[optB88-vdW//r2SCAN+rVV10] Cl-terminated Si0.5Ge0.5(100)-(2×1) (one Cl per dimer atom), Ge2H6 adsorbed, 1.22 nm² cell (remark: not checked against measurements; a lower, reacted state exists; one random arrangement of the alloy): adsorption energy for molecular (undissociated) adsorption, negative if favourable = -0.34 eV
[rev-vdW-DF2] surface reaction CH2C(CH)O* + O* ⟶ CHC(CH)O* + OH* on the Ru(10-15) slab (remark: this method missed its lab check): E_TS − E_IS, with the reactants adsorbed separately as the initial state = 1.66 eV
[r2SCAN-D4//ωB97X-D3(BJ)] gas-phase dissociative electron attachment e⁻ + F2 → F⁻ + F, parent molecule: fluorine (remark: not checked against measurements): reaction threshold energy from thermochemistry at 0 K = -1.69 eV
[ωB97M-V/SMD//B3LYP-D4 with no outer waters] aqueous species WOF5⁻, octahedral, singlet: q_IAO(W) = 2.35 e, mean IAO partial charge on the F ligands = -0.55 e, q_IAO(O_oxo) = -0.62 e
[r2SCAN on r2SCAN+rVV10 geometries] InP(110) (clean surface), adsorbed product of the step MoO2Cl2 → MoO2Cl* + Cl*, coverage 0.68 per nm² (remark: the product may have lower forms): adsorbate-induced VL shift vs. the surface before adsorption = 0.27 eV
[transition-state theory on rev-vdW-DF2//r2SCAN+rVV10] Cu2O(100) with 5.6 bridging OH per nm² (a model of copper's native oxide), reaction O-H* + MoCl5 → O-MoCl4* + HCl at a full inhibitor layer of (dimethylamino)trimethylsilane (bound by SiMe3(NMe2) + H* → SiC3H9* + C2H7N; 2.8 per nm²), less one molecule per cell,, 1.43 nm² cell, gas at 10 Pa (remark: not checked against measurements; with estimated vibrations): Arrhenius activation energy E_a with the adsorbed state as initial state, T = 400 °C = 0.81 eV, log10 of the rate constant from the adsorbed state in s⁻¹ at 400 °C = 6.9, log k_b (base 10, backward reaction, s⁻¹) at 400 °C = 8.8, log10 of the reactive sticking coefficient at 400 °C = 0.0
[r2SCAN meta-GGA] Cu2ScAl (Fm-3m): cell length a = 6.159 Å [measured: a = 6.199 Å]
[HSE06 ΔSCF on r2SCAN geometries] rutile SnO2 (P42/mnm), N on O's site next to Nb on Sn's site, charge 0, atom: N with 1 Nb at 1.86 Å and 2 Sn at 2.08 to 2.11 Å, part of the defect (remark: such values missed their lab check): N 1s core-level binding energy shift relative to substitutional N on the O site in charge state -1 = 1.13 eV